We ran DFT (PBE) on Ca4PrO10B3 [Cm, monoclinic] and found that its unit cell dimension a is 8.204 Å, its lattice constant b is 16.160 Å, its lattice constant c is 3.643 Å and its β angle is 101.40 degrees. Experimentally, it has a = 8.135, b = 16.067, c = 3.602 Å (295 K, powder XRD, on the paper's own axes). When C14 Os2Y is calculated with DFT (r2SCAN), the unit cell dimension a is 5.276 Å. In experiments on it, a = 5.307, c = 8.786 Å (MgZn2 type (C14)). When RbH3Se2O6 [P2_12_12_1, orthorhombic] is calculated with vdW-DF3-opt2, the unit cell dimension a is 5.892 Å, the lattice constant b is 6.166 Å and the lattice constant c is 17.707 Å. In the lab, it shows a = 5.899, b = 6.243, c = 17.909 Å (diffraction, on the paper's own axes). When VPbO3Cl [Pnma, orthorhombic] is calculated with DFT (PBE), the unit cell dimension a is 10.621 Å, the lattice constant b is 5.332 Å and the lattice constant c is 7.417 Å. When it is measured, a = 10.03, b = 5.273, c = 7.173 Å (295 K, powder X-ray diffraction, on the paper's own axes). When Th3P4-type Nd3Te4 is calculated with revPBE, the unit cell dimension a is 9.618 Å. Experimentally, it has a = 9.43 Å (diffraction). When CsGeB3O7 [Pna2_1, orthorhombic] is calculated with rVV10, the unit cell dimension a is 9.607 Å, the lattice constant b is 9.744 Å and the lattice constant c is 7.064 Å. As measured, it has a = 9.542, b = 9.823, c = 7.009 Å (293 K, diffraction, on the paper's own axes). When Nb is calculated with optB88-vdW, the unit cell dimension a is 3.305 Å. Measurements on it find a = 3.3 Å (body-centred cubic, 300 K, X-ray diffraction). We ran HSE06+D3 on LiEuPSe4 [Ama2] and found that its unit cell dimension a is 9.640 Å, its lattice constant b is 9.724 Å and its lattice constant c is 7.206 Å. As measured, LiEuPSe4 (Ama2) has a = 10.559, b = 10.415, c = 6.492 Å (crystal structure refinement, on the paper's own axes). We ran revPBE+D3 on antiferroelectric orthorhombic NbNaO3 [Pbcm, orthorhombic] and found that its unit cell dimension a is 5.515 Å, its lattice constant b is 5.591 Å and its lattice constant c is 15.468 Å. In experiments on it, a = 3.898 Å (perovskite, on the paper's own axes). We ran SCAN on nantokite (CuCl) and found that its unit cell dimension a is 5.346 Å. Experiment gives it a = 5.41 Å (zincblende (B3), 298 K). When B2 GaRh [Pm-3m, cubic] is calculated with BLYP, the unit cell dimension a is 3.095 Å. In the lab, it shows a = 3.003 Å (diffraction). We ran PBE0 on W and found that its unit cell dimension a is 3.165 Å. In the lab, W (Im-3m) shows a = 3.16 Å (bcc, 298 K).